Simulation summary

[AM05] TiTaSi4 (F222), at 16 GPa: density of states within about 0.2 eV of the Fermi level = 0.239 states/eV per atom
[r2SCAN] ordered Sn0.5Ge0.125Si0.375 (R3m, #160), +1% (0001) biaxial strain: density of states within about 0.2 eV of the Fermi level = 0.125 states/eV per atom
[LDA] LaMnSi2 (Cmcm), -3% biaxial strain in the (100) plane: density of states within about 0.2 eV of the Fermi level = 0.594 states/eV per atom, spin polarisation near the Fermi level = -22.79 %, largest spin moment on one atom = 1.510 μB; vs observed: unstrained LaMnSi2 (TbFeSi2 type, Cmcm): ordered moment = 2.07 μB (for Mn, neutron diffraction)
[PBEsol] C2HfN2Ta3 (P3m1, #156): density of states within about 0.2 eV of the Fermi level = 0.449 states/eV per atom
[PBE] PdNi3Ge4 (palladium nickel germanide) (Pm, #6): density of states within about 0.2 eV of the Fermi level = 0.287 states/eV per atom
[r2SCAN] IrPdGeSi (Pm), +2.4% biaxial strain in the (100) plane: density of states within about 0.2 eV of the Fermi level = 0.149 states/eV per atom
[PBE] Na2CuNbO4 (sodium copper niobium oxide) (P-6m2, #187), pressurized to 6 GPa: density of states within about 0.2 eV of the Fermi level = 0.206 states/eV per atom
[PBEsol] Mn3SnC (manganese tin carbide) (Pm-3m, #221), -2.4% (111) biaxial strain: density of states within about 0.2 eV of the Fermi level = 0.721 states/eV per atom, spin polarisation near the Fermi level = -39.46 %, largest spin moment on one atom = 1.015 μB, mean in-plane stress, positive in tension = -11.44 GPa; vs observed: unstrained Mn3SnC (cubic antiperovskite, Pm-3m): ordered moment = 2.5 μB (for Mn, 6 K, neutron powder diffraction)